Within HSEsol, a 2D sheet of BiSbSeTe2 (biaxial in-plane strain ε = +1%) (remark: doubtful) is found to have an electron affinity χ of 4.80 eV.
the tungsten molybdenum oxide WMoO6 (Cmm2, no. 35) (uniaxially strained by +0.5% along [010]) was studied in PBE, where its calculated energy gap equals 1.22 eV.
the scandium gallium aluminum nitride ScGaAlN3 (P3m1, no. 156) (applied [1-100]–[11-20] shear of +1.8%) was studied in GLLB-SC (remark: doubtful), where its average electron effective mass equals 0.54 m0.
Within PBE, Ag6Cl5I (Cmmm, no. 65) is found to have an average electron effective mass of 0.24 m0.
GeO4Si (I-4, no. 82) ((001)-plane biaxial strain: +0.75%) was studied in LDA, where its atomic volume equals 15.0 A^3/atom.
CuAlI3Br (Cm) was studied in LDA, where its atomic volume equals 28.5 A^3/atom.
Within r2SCAN, a 2D sheet of AsScSe2Te (lattice fixed to that of ScSbSe2Te) is found to have a calculated direct band gap of 0.455 eV.
MnSeTe3Zn3 (Amm2, no. 38) (under an applied pressure of 4 GPa) was studied in BLYP, where its calculated energy gap equals 0.20 eV.
Within LDA, a 2D sheet of SnS (tin monosulfide) is found to have a calculated direct band gap of 1.242 eV.
KGeAsCl2 (P-6m2) was studied in PBE, where its cell length a equals 4.447 Å, its unit-cell parameter c equals 8.843 Å, its calculated density equals 2.824 g/cm^3, its average nearest-neighbour interatomic distance equals 2.696 Å, its shortest bond length from As to its first coordination sphere equals 2.567 Å and its largest As–ligand distance in the first coordination shell equals 2.567 Å.
Within PET-OMat-S (machine-learned potential), AsN2Th2 (I4/mmm, no. 139) (under an applied pressure of 2 GPa) is found to have an atomic volume of 20.7 A^3/atom.
Within PBE, S3SeZn4 (P3m1, no. 156) (uniaxially strained by +1% along [0001]) is found to have an average electron effective mass of 0.16 m0.
Within PET-MAD-S 1.6 (machine-learned potential), PbZrO3 (lead zirconate) (Amm2, no. 38) ((001)-plane biaxial strain: +2.4%) is found to have an atomic volume of 15.0 A^3/atom. In the lab, unstrained PbZrO3 (Amm2) shows a volume of 14.36 Å³/atom (diffraction).
Within PET-MAD-S 1.6 (machine-learned potential), ZnGeN2 (zinc germanium nitride) (P2_1/c, no. 14) (uniaxially strained by -1% along [100]) is found to have a strain energy per atom of 0.700 meV per atom and a longitudinal stress in uniaxial tension (+) or compression (−) of -1.872 GPa.
AlAsIn2Sb2 (P3m1, no. 156) (under an applied pressure of 2 GPa) was studied in PBEsol, where its atomic volume equals 29.5 A^3/atom.
Within PBE, HfTaCo6Al4 intermetallic (Pmm2, no. 25) is found to have an atomic volume of 13.0 A^3/atom.
the hafnium tungsten zirconium silicide HfWZr2Si4 (Pm, no. 6) was studied in PET-OMat-S (machine-learned potential), where its incompressibility equals 158 GPa.
Within r2SCAN, SrCaTi2O6 (P4/mmm) (on the lattice of BaCaTi2O6) is found to have an average electron effective mass of 0.62 m0.
the tin germanide SnGe (Pmna, no. 53) (ε_biax = +1% in the (001) plane, all other strains zero) was studied in r2SCAN, where its DOS within ~0.2 eV of EF equals 0.070 states/eV per atom, its strain energy per atom equals 1.824 meV per atom and its half-trace of the in-plane stress tensor (compression negative) equals 1.163 GPa.
Ge3N8Si2Sn (Pm, no. 6) was studied in HSE06@PBE, where its calculated energy gap equals 3.61 eV.
Within MACE-MPA-0 (machine-learned potential), CoNiAl2 (P2/m) (-1.5% biaxial strain in the (010) plane) is found to have an atomic volume of 12.1 A^3/atom.
the zirconium tungsten oxide ZrWO5 (Pmm2, no. 25) (under an applied pressure of 20 GPa) was studied in WC, where its calculated energy gap equals 0.50 eV.
Co3TeO6 (tricobalt tellurate) (R-3, no. 148) was studied in CHGNet 0.3.0 (machine-learned potential) (remark: doubtful: it relaxed to a cell whose proportions differ from the given one's by over 8%; without LO-TO splitting), where its highest phonon wavenumber at q = 0 (without LO–TO splitting) equals 558 cm⁻¹.
Within PBE, EuHfO6SrZr (F-43m, no. 216) (under an applied pressure of 4 GPa) is found to have a maximum local spin moment of 6.657 Bohr magnetons.